{"formula": "intermetallic Ti₃Sn", "sg": "Fm3̄m, #225", "xc": "PW91", "average volume per atom [Å^3/atom]": 18.0}
{"formula": "cobalt iridium silicide Co₃IrSi₄", "sg": "R3, #146", "xc": "DFT (PBE)", "average volume per atom [Å^3/atom]": 11.6}
{"formula": "tantalum vanadium selenide TaVSe₅", "sg": "Pm, #6", "xc": "DFT (PBE)", "average volume per atom [Å^3/atom]": 26.9}
{"formula": "barium dysprosium iron sulfide Ba₃DyFeS₆", "sg": "R3̄c, #167", "xc": "DFT (PBE)", "average volume per atom [Å^3/atom]": 25.1}
{"formula": "intermetallic TaWMo", "sg": "Fmm2, #42", "case": "uniaxial strain ε = +1.5% along [100]", "xc": "DFT (PBE)", "average volume per atom [Å^3/atom]": 16.7}
{"formula": "intermetallic Mg₁₀ZnPb", "sg": "P6̄2m, #189", "case": "(0001) in-plane biaxial strain of -0.75%", "xc": "DFT (PBEsol)", "average volume per atom [Å^3/atom]": 21.9}
{"formula": "tetragonal lanthanum oxyfluoride", "sg": "P4/nmm, #129", "observed": "volume = 16.32 Å³/atom (diffraction)", "xc": "DFT (PBE)", "average volume per atom [Å^3/atom]": 16.3}
{"formula": "CdO", "sg": "F-43m", "observed": "CdO (Fm-3m): volume = 12.95 Å³/atom (diffraction)", "xc": "DFT (PBEsol)", "average volume per atom [Å^3/atom]": 16.3}